compound & space group & system & functional & remark & result & experiment \\
\hline
monoclinic MgCoGe$_{2}$O$_{6}$ & C2/c, No. 15 & - & PBE+U & - & largest spin moment on one atom 2.740 μB & - \\
TiCo2Hg & Fm-3m & - & r2SCAN & doubtful: the run may have ended in a false, metastable or unconverged electronic or spin state & volume 13.5 Å³/atom & - \\
wurtzite BP & P63mc & +1% biaxial strain in the (0001) plane, other dimensions held & r2SCAN & - & calculated smallest direct gap 2.878 eV & BP (F-43m): smallest direct gap = 4.25 eV (film, photo- and electroreflectance) \\
tetragonal anhydrous lithium hydroxide & P4/nmm, No. 129 & - & GW (G0W0 from PBE) & - & calculated smallest direct gap 7.464 eV & - \\
trigonal MgCd$_{2}$ZnTe$_{4}$ & P3m1, No. 156 & - & PBEsol & - & formation energy -0.48 eV/atom & - \\
orthorhombic Al$_{2}$SeS & Pmn2$_{1}$, No. 31 & - & HSE06@PBE & - & calculated band gap 2.47 eV & - \\
orthorhombic VHfTa$_{2}$Ge$_{2}$ & Amm2, No. 38 & at 6 GPa & LDA & - & density of states within about 0.2 eV of the Fermi level 0.670 states/eV per atom & - \\
tetragonal AuCu$_{2}$ & I4/mmm, No. 139 & ε_[110] = +1%, uniaxial & PBE & - & volume 14.1 Å³/atom & - \\
La3TiAl2O9 & P4/mmm & - & r2SCAN & - & magnetic moment 0.05 μB/atom & - \\
trigonal In$_{2}$AlAsSb$_{2}$ & P3m1, No. 156 & - & SevenNet-l3i5+D3(BJ) (machine-learned potential) & - & volume 30.9 Å³/atom & - \\
FePtNi4 & P3m1 & -0.5% biaxial strain in the (0001) plane & PBE & - & magnetic moment 0.89 μB/atom & - \\
orthorhombic trisilver arsenide & Pmm2, No. 25 & +1% equibiaxial strain in (001) & optB86b-vdW & - & volume 17.8 Å³/atom & - \\